{"compound": "Pb7STe6", "space_group": "C2/m", "system": "+0.5% biaxial strain in the (001) plane", "method": "HSE06", "calculated min. direct gap [eV]": 1.081}
{"compound": "ZnPb2S2Se", "space_group": "Cmc21, No. 36", "method": "r2SCANh", "calculated min. direct gap [eV]": 2.318}
{"compound": "C4H11NO2", "space_group": "P21/c, No. 14", "system": "P = 1.5 GPa", "method": "r2SCAN-L", "calculated min. direct gap [eV]": 5.568}
{"compound": "Zr2SOH2Br2", "space_group": "Pm, No. 6", "method": "HSE06+D3", "calculated min. direct gap [eV]": 3.615, "median optical transition energy [eV]": 7.090}
{"compound": "Cd6S2Se3Te", "space_group": "Cm, No. 8", "system": "biaxial ε∥ = -0.8%, (001) plane", "method": "GW (G0W0 from r2SCAN)", "calculated min. direct gap [eV]": 1.286}
{"compound": "CaLaBiZrO6", "space_group": "R3", "system": "on the lattice of SrLaBiZrO6", "method": "r2SCANh", "calculated min. direct gap [eV]": 4.795, "median optical transition energy [eV]": 8.492}
{"compound": "ordered Cs3OCl0.5Br0.5", "space_group": "Cmmm, No. 65", "system": "in the unit cell of Rb6O2ClBr", "method": "CAM-B3LYP", "calculated min. direct gap [eV]": 4.922}
{"compound": "C6N12O16", "space_group": "P21/c, No. 14", "method": "HSE06+D3", "calculated min. direct gap [eV]": 4.206}
{"compound": "MgHgZnTe3", "space_group": "Imm2", "method": "HSE06", "calculated min. direct gap [eV]": 1.495}
{"compound": "Sr2MgH6", "space_group": "P-3m1", "method": "r2SCAN", "calculated min. direct gap [eV]": 3.732}
{"compound": "BeZn5S5Se", "space_group": "P3m1", "method": "PBEsol", "calculated min. direct gap [eV]": 1.714}
{"compound": "WMoZrO8", "space_group": "Cm, No. 8", "system": "+0.75% [010] uniaxial strain", "method": "evGW0@PBEsol", "calculated min. direct gap [eV]": 5.000}
{"compound": "Zr3Ca4O10", "space_group": "I4/mmm, No. 139", "system": "P = 4 GPa", "method": "vdW-DF2", "calculated min. direct gap [eV]": 3.636}
{"compound": "Zn4CdMgS6", "space_group": "Cm, No. 8", "method": "LC-ωPBE", "calculated min. direct gap [eV]": 8.271}
{"compound": "C10H6S2", "space_group": "P-1, No. 2", "system": "P = 1.5 GPa", "method": "evGW0@r2SCAN", "calculated min. direct gap [eV]": 4.364}
{"compound": "Cu2Sc2Sr3O5Se2", "space_group": "I4/mmm, No. 139", "method": "PBEsol", "calculated min. direct gap [eV]": 1.565, "measured": "band gap 2.9 eV"}
{"compound": "Bi2O2Se", "space_group": "I4/mmm, No. 139", "system": "+0.75% [100] uniaxial strain", "method": "r2SCAN0", "calculated min. direct gap [eV]": 3.058, "energy difference ΔE with respect to the unstrained lattice [meV atom⁻¹]": 0.436, "tension-positive uniaxial stress [GPa]": 1.040}
{"compound": "36H-SiC", "method": "DD-RSH-CAM", "calculated min. direct gap [eV]": 4.137, "measured": "SiC (3C, F-43m): smallest direct gap 6.0 eV (298 K)"}
{"compound": "Nb2Se5", "space_group": "Pmmn, No. 59", "method": "r2SCAN+D3(BJ)", "calculated min. direct gap [eV]": 0.754}
{"compound": "BaBiSe2F", "space_group": "P4/nmm", "system": "+1.5% uniaxial strain along [110], other dimensions held", "method": "GW (G0W0 from r2SCAN)", "calculated min. direct gap [eV]": 1.141}
{"compound": "Cs3H2F", "space_group": "Immm", "method": "evGW0@r2SCAN", "calculated min. direct gap [eV]": 5.589, "median optical transition energy [eV]": 14.12}
{"compound": "C4H3BrN2", "space_group": "P21/c", "system": "at 4 GPa", "method": "DD-PBE0", "calculated min. direct gap [eV]": 5.162}
{"compound": "ScSrBaSbO6", "space_group": "R3, No. 146", "method": "GW (G0W0 from r2SCAN)", "calculated min. direct gap [eV]": 6.169}
{"compound": "MgSe2", "space_group": "Pnnm, No. 58", "method": "HSE06", "calculated min. direct gap [eV]": 2.257}
{"compound": "CaCd2P2", "space_group": "P-3m1", "system": "+2% biaxial strain in the (0001) plane", "method": "TPSS", "calculated min. direct gap [eV]": 0.901, "measured": "unstrained CaCd2P2 (P-3m1): band gap 1.58 eV (powder, photoluminescence)"}
{"compound": "Rb2SiSb2", "space_group": "Ibam", "system": "+1% biaxial strain in the (010) plane, other dimensions held", "method": "HSE06", "calculated min. direct gap [eV]": 1.440, "energy difference ΔE with respect to the unstrained lattice [meV atom⁻¹]": 1.133, "mean in-plane normal stress in the tension-positive convention [GPa]": 0.448}
{"compound": "α-SnSe", "method": "r2SCAN+rVV10", "calculated min. direct gap [eV]": 1.147, "measured": "smallest direct gap 1.07 eV (orthorhombic (GeS-type, Pnma), single crystal, 20 K, photoreflectance)"}
{"compound": "C16H11ClO", "space_group": "P1, No. 1", "method": "CAM-B3LYP", "calculated min. direct gap [eV]": 5.776}
{"compound": "CdBa2O3", "space_group": "Pnma, No. 62", "method": "LAK", "calculated min. direct gap [eV]": 2.804}
{"compound": "Al3GaBP5", "space_group": "R3m, No. 160", "system": "biaxial ε∥ = -0.5%, (10-10) plane", "method": "HSE06", "calculated min. direct gap [eV]": 1.827}
{"compound": "AgCa2LiP2", "space_group": "P-6m2, No. 187", "method": "SOGGA11", "calculated min. direct gap [eV]": 0.693}
{"compound": "ordered Sr0.5Ca0.5Cu2O2", "space_group": "I-4m2, No. 119", "method": "mBJ", "calculated min. direct gap [eV]": 2.018}